compound, space group, case, experiment, method, remark, theoretical VBM–CBM gap [eV]
rock-salt YbSe, #225, +1% biaxial strain in the (001) plane, unstrained YbSe (Fm-3m): band gap 1.35 eV (lower end of a quoted experimental range), PBEsol, doubtful; 4f levels left out, 1.69
Bi2RuAlO6, #12, -, -, LDA, -, 0.00
ScCa2TaO6, #25, on the lattice of ScPb2TaO6, -, PBEsol, -, 2.80
SnSi11, #8, at 8 GPa, -, HSE06, "doubtful: the step to a band edge, which was taken from another method's bands, may not hold here", 0.43
Cd3ZnTe4, #8, -3% biaxial strain in the (001) plane, -, GLLB-SC, -, 1.33
Ti2CrMoAl12, #123, "+2.25% uniaxial strain along [100], other dimensions held", -, r2SCAN, -, 0.00
cinnabar (HgS), P3221, -, band gap 2.0 eV, LDA, -, 0.61
La2ScAlO6, #148, -0.8% biaxial strain in the (0001) plane, -, HSEsol, -, 6.13
GeBiSbTe4, #160, -, "GeBiSbTe4 (trigonal, R-3m): band gap 0.2 eV", r²SCAN+rVV10, -, 0.42
NbWS4, P-6m2, -1.6% biaxial strain in the (0001) plane, -, vdW-DF-C09, -, 0.00
CuS2, #58, +0.5% uniaxial strain along [100], "unstrained CuS2 (Pa-3): band gap 0 eV (a metal, no gap)", revPBE, -, 0.00
InCuSn, #139, -, -, LDA, -, 0.00
Sr2TiRuO6, #123, at 6 GPa, -, optB88-vdW, -, 0.00
HfSe2, P42/nmc, at 2 GPa, "HfSe2 (P-3m1) at ambient pressure: band gap 1.31 eV (20 K, transmittance and thermoreflectance)", LDA, -, 0.00
Ta2S5, #12, -, -, HSE06, -, 0.33
Y2C2N4O, #15, +1% biaxial strain in the (001) plane, -, HSE06@PBE, -, 4.82
GeTiO4, P63mc, -, -, PBEsol, -, 4.40
W3MoO12, P4, +0.75% biaxial strain in the (001) plane, -, HSE06@PBE, -, 1.82
In2GaAlO6, #8, -, -, PBE0@PBE, -, 3.70
NaLaTi2O6, #123, -, -, WC, -, 1.91
WFe, #65, -1% uniaxial strain along [001], -, PBEsol, -, 0.00
BaSrTi2O6, #225, -3% uniaxial strain along [001], "Ba0.5Sr0.5TiO3 (alloy, Pm-3m): optical gap 3.96 eV (film)", GLLB-SC, -, 3.71
ZrSiCSn, #156, on the lattice of GeSiCSn, -, LDA, -, 0.00
Na2Co3P2Cl2, C2/c, -, -, PBEsol, -, 0.00
InTaCl8, #3, +0.75% biaxial strain in the (010) plane, -, HSE06@PBE, -, 4.15
HfNbTi2O8, #47, "-3.6% biaxial strain in the (001) plane, other dimensions held", -, optB88-vdW, -, 0.00
Mn2AlC2, #65, on the lattice of Mn2AlB2, -, PBEsol, -, 0.00
InGa2P3, #186, -, -, r2SCAN, -, 1.29
HfZr2SiO8, #25, on the lattice of HfZr2TiO8, -, mBJ, -, 2.56
WMoS2Se2, -, "atomically thin sheet, +0.75% biaxial strain in its plane", -, HSE06@PBE, -, 1.93
SbInNi2O6, #146, "+3% biaxial strain in the (0001) plane, other dimensions held", -, HSE03, -, 2.18
SiGe7, #215, +1% biaxial strain in the (110) plane, -, HSE06, "doubtful: the step to a band edge, which was taken from another method's bands, may not hold here", 0.58